Calculated properties

UHTe<sub>2</sub> (R3m) / hybrid DFT (HSE06) / computed E<sub>g</sub> (direct): 0.87 eV
Li4FeRuO6 (C2) / hybrid DFT (HSE06) / computed E<sub>g</sub> (direct): 2.52 eV
Cs<sub>2</sub>SiTeSeS (C2/m) / r2SCAN+rVV10 / computed E<sub>g</sub> (direct): 2.60 eV / computed E<sub>g</sub> (with SOC): 2.41 eV
CsLi<sub>2</sub>BaCl<sub>5</sub> (P4/mmm) / r2SCAN+rVV10 / computed E<sub>g</sub> (direct): 5.44 eV
C<sub>10</sub>H<sub>16</sub>BrCuN<sub>4</sub>Se<sub>2</sub> (C2/c) / hybrid DFT (HSE06) / computed E<sub>g</sub> (direct): 4.21 eV / computed E<sub>g</sub> (with SOC): 4.19 eV
K<sub>6</sub>WP<sub>4</sub> (P6<sub>3</sub>mc) / hybrid DFT (HSE06) / computed E<sub>g</sub> (direct): 1.71 eV / computed E<sub>g</sub> (with SOC): 1.62 eV / computed smallest direct gap including spin–orbit coupling (SOC): 1.70 eV
lead disulfide (Pa-3) / hybrid DFT (HSE06) / computed E<sub>g</sub> (direct): 1.84 eV / computed E<sub>g</sub> (with SOC): 1.00 eV / computed smallest direct gap including spin–orbit coupling (SOC): 1.00 eV
C<sub>12</sub>H<sub>20</sub>OS<sub>4</sub> (P-1) / hybrid DFT (HSE06) / computed E<sub>g</sub> (direct): 3.93 eV / computed E<sub>g</sub> (with SOC): 3.91 eV
Pd<sub>2</sub>AuF<sub>6</sub> (C2/m) / hybrid DFT (HSE06) / computed E<sub>g</sub> (direct): 2.08 eV / computed E<sub>g</sub> (with SOC): 1.99 eV
MnSb<sub>2</sub>Se<sub>4</sub> (C2/m) / hybrid DFT (HSE06) / computed E<sub>g</sub> (direct): 1.51 eV / computed E<sub>g</sub> (with SOC): 1.29 eV [expt.: band gap = 0.31 eV (powder, infrared diffuse reflectance)]
vanadium(IV) fluoride (P2<sub>1</sub>/c) / hybrid DFT (HSE06) / computed E<sub>g</sub> (direct): 4.05 eV
NaLi2CeI6 (R3) / hybrid DFT (HSE06) / computed E<sub>g</sub> (direct): 4.17 eV
CsLiHgS<sub>2</sub> (Cmme) / hybrid DFT (HSE06) / computed E<sub>g</sub> (direct): 3.73 eV / computed E<sub>g</sub> (with SOC): 3.27 eV / computed smallest direct gap including spin–orbit coupling (SOC): 3.52 eV
Pb<sub>4</sub>LaSb<sub>3</sub>O<sub>13</sub> (R3m) / hybrid DFT (HSE06) / computed E<sub>g</sub> (direct): 2.78 eV / computed E<sub>g</sub> (with SOC): 2.43 eV / computed smallest direct gap including spin–orbit coupling (SOC): 2.66 eV
InAs<sub>3</sub>O<sub>9</sub> (Cc) / hybrid DFT (HSE06) / computed E<sub>g</sub> (direct): 4.54 eV / computed E<sub>g</sub> (with SOC): 4.54 eV
monoclinic UMn<sub>2</sub>K<sub>2</sub>S<sub>6</sub> (C2/m) / hybrid DFT (HSE06) / computed E<sub>g</sub> (direct): 0.09 eV
BaMnSe<sub>3</sub> (C2/c) / hybrid DFT (HSE06) / computed E<sub>g</sub> (direct): 0.22 eV
C<sub>21</sub>H<sub>17</sub>NO (P2<sub>1</sub>) / hybrid DFT (HSE06) / computed E<sub>g</sub> (direct): 3.85 eV / computed E<sub>g</sub> (with SOC): 3.67 eV
W<sub>2</sub>MoTe<sub>2</sub>Se<sub>4</sub> (P3m1) / hybrid DFT (HSE06) / computed E<sub>g</sub> (direct): 0.78 eV / computed E<sub>g</sub> (with SOC): 0.47 eV / computed smallest direct gap including spin–orbit coupling (SOC): 0.47 eV
K<sub>2</sub>PbS<sub>2</sub> (P2<sub>1</sub>/c) / hybrid DFT (HSE06) / computed E<sub>g</sub> (direct): 2.04 eV / computed E<sub>g</sub> (with SOC): 1.90 eV / computed smallest direct gap including spin–orbit coupling (SOC): 1.90 eV
K<sub>2</sub>Se<sub>2</sub>S (Cmc2<sub>1</sub>) / hybrid DFT (HSE06) / computed E<sub>g</sub> (direct): 2.02 eV / computed E<sub>g</sub> (with SOC): 1.79 eV
Dy<sub>3</sub>SbO<sub>3</sub> (C2/m) / hybrid DFT (HSE06) (remark: 4f levels left out) / computed E<sub>g</sub> (direct): 1.45 eV / computed E<sub>g</sub> (with SOC): 0.91 eV / computed smallest direct gap including spin–orbit coupling (SOC): 1.44 eV
MgZn<sub>2</sub>S<sub>3</sub> (Imm2) / GW (G0W0@r2SCAN) / computed E<sub>g</sub> (direct): 4.23 eV / spectral weight of the quasiparticle peak at the VBM: 0.78 / quasiparticle weight at the conduction band minimum: 0.82 / computed E<sub>g</sub> (with SOC): 4.21 eV / computed smallest direct gap including spin–orbit coupling (SOC): 4.21 eV
Ag<sub>5</sub>SbO<sub>5</sub> (C2/m) / hybrid DFT (HSE06) / computed E<sub>g</sub> (direct): 1.15 eV / computed E<sub>g</sub> (with SOC): 0.91 eV / computed smallest direct gap including spin–orbit coupling (SOC): 1.06 eV
Ni<sub>2</sub>Fe<sub>3</sub>V(PO<sub>4</sub>)<sub>6</sub> (R3) / hybrid DFT (HSE06) / computed E<sub>g</sub> (direct): 2.58 eV
Cs<sub>2</sub>NbTe<sub>3</sub> (Cmcm) / hybrid DFT (HSE06) / computed E<sub>g</sub> (direct): 1.55 eV
Na3TaSe3S (R3m) / hybrid DFT (HSE06) / computed E<sub>g</sub> (direct): 3.86 eV / computed E<sub>g</sub> (with SOC): 3.65 eV / computed smallest direct gap including spin–orbit coupling (SOC): 3.81 eV
Ba2CaAl2P4 (C2/m) / hybrid DFT (HSE06) / computed E<sub>g</sub> (direct): 1.08 eV / computed E<sub>g</sub> (with SOC): 1.00 eV
hexagonal SnAgGd<sub>3</sub>S<sub>7</sub> (P6<sub>3</sub>) / DFT (r2SCAN) / computed E<sub>g</sub> (direct): 1.98 eV / computed E<sub>g</sub> (with SOC): 1.95 eV
Cs3CdMn2Cl9 (P-3m1) / hybrid DFT (HSE06) / computed E<sub>g</sub> (direct): 4.14 eV
LaMnGaO<sub>5</sub> (Pbam) / hybrid DFT (HSE06) / computed E<sub>g</sub> (direct): 3.32 eV
Fr<sub>3</sub>MgH<sub>5</sub> (I4/mcm) / r2SCAN+rVV10 / computed E<sub>g</sub> (direct): 2.60 eV / computed E<sub>g</sub> (with SOC): 2.60 eV / computed smallest direct gap including spin–orbit coupling (SOC): 2.60 eV